First-principles data

Formula & Space group & Case & Theory & Remark & Result & observed \\
\hline
BaAg2SnS4 & I222 & - & r2SCAN+rVV10 & - & phononic thermal conductivity κ$_{ph}$ parallel to the crystallographic a axis at 300 K from the BTE at the r2SCAN level 1.02 W/mK; lattice thermal conductivity along the b axis at 300 K (BTE, r2SCAN) 0.68 W/mK; r2SCAN BTE lattice thermal conductivity along c at 300 K 0.78 W/mK; MFP below which phonons contribute 50% of κ$_{lat}$ at 300 K (r²SCAN, BTE) 24.2 nm; r2SCAN-BTE orientationally averaged lattice thermal conductivity at 300 K in the isotopically pure limit 0.83 W/mK; four-phonon contribution to the total scattering rate of heat-carrying phonons at 300 K (BTE, r2SCAN) 20.8 % & - \\
Ag2CuTaTe4 & P-42m, no. 111 & - & hybrid DFT (HSE06) & - & calculated smallest direct band-gap energy E$_g$,dir 2.26 eV & - \\
Ba2HgO3 & R-3m & bands: hse06, direction: fastest, kelvin: 600, field: 100, length: 50, deformation: 0.5 & ensemble Monte Carlo (on r2SCAN's valleys corrected by HSE06, with an input set by hand) & with an input chosen by hand & electron drift velocity at 100 kV/cm and 600 K 0.04 10⁷ cm/s; average energy per electron at 600 K in an electric field of 100 kV/cm 0.092 eV; mean electron velocity over the first 50 nm of travel (E = 100 kV/cm, T = 600 K) 0.04 10⁷ cm/s; electron drift mobility in the field direction from Monte Carlo simulation at 600 K 4 cm2/V·s & - \\
orthorhombic Tc$_2$Fe$_3$Al$_3$ & Immm, no. 71 & - & DFT (r2SCAN) & - & mass density 6.99 g/cm^3; decomposition energy ΔE$_d$ (compound minus competing phases) 169 meV atom⁻¹; cohesive energy 4.83 eV/atom; electronic DOS g(E$_F$) 0.51 per eV per atom & - \\
CaTa2Al4 & I4/mmm & (112) surface & DFT (r2SCAN) & - & specific surface energy 1.7 J/m2 & - \\
trigonal Ho$_2$CCl$_2$ & P$\bar{3}$m1, no. 164 & - & the Bethe-Salpeter equation for an X-ray absorption spectrum (on r2SCAN's bands) & - & BSE-calculated cross-section σ at the first peak of the chlorine K-edge NEXAFS spectrum 0.17 Mb & - \\
BaLa2O2 & P3m1 & - & DFT (r2SCAN) & - & mass density 6.14 g/cm^3; cohesive energy 5.40 eV/atom; electronic DOS g(E$_F$) 0.30 per eV per atom & - \\
W2B & I4/m & - & DFT (r2SCAN) & - & mass density 17.08 g/cm^3; cohesive energy 7.64 eV/atom; electronic DOS g(E$_F$) 0.524 per eV per atom & W2B (I4/mcm): density 17.09 g/cm³ \\
tetragonal ZnMnAl$_4$S$_8$ & P$\bar{4}$, no. 81 & - & hybrid DFT (HSE06) & - & calculated energy gap 3.9 eV & - \\
monoclinic Zr$_2$Se$_2$S & C2/m, no. 12 & - & DFT (r2SCAN) & - & E$_f$ -1.7 eV/atom & - \\
Hf4CoGa & P4/mcc & - & DFT (r2SCAN) & - & calculated energy gap 0.0 eV & - \\
cubic YCu$_6$O$_8$I & Fm$\bar{3}$m, no. 225 & - & hybrid DFT (HSE06) & - & calculated energy gap 0.0 eV & - \\
cubic RbIr$_4$Sb$_{12}$ & Im$\bar{3}$, no. 204 & - & DFT (r2SCAN) & - & average volume per atom 25 A^3/atom & - \\
TiSn2O4 & P42/mbc & - & hybrid DFT (HSE06) & - & calculated energy gap 2.0 eV & band gap 1.5 eV (powder, surface photovoltage spectroscopy) \\
tetragonal Gd$_2$RuPt & P4/mmm, no. 123 & - & Meep, on r2SCAN & - & extinction ratio of the wire grid at 365 nm 28.8 dB; wire-grid polarizer transmittance at 365 nm 65 % & - \\
monoclinic CaBiO$_3$ & P2$_1$/c, no. 14 & (11$\bar{3}$) surface & r2SCAN+rVV10 & - & specific surface energy 1.0 J/m2 & - \\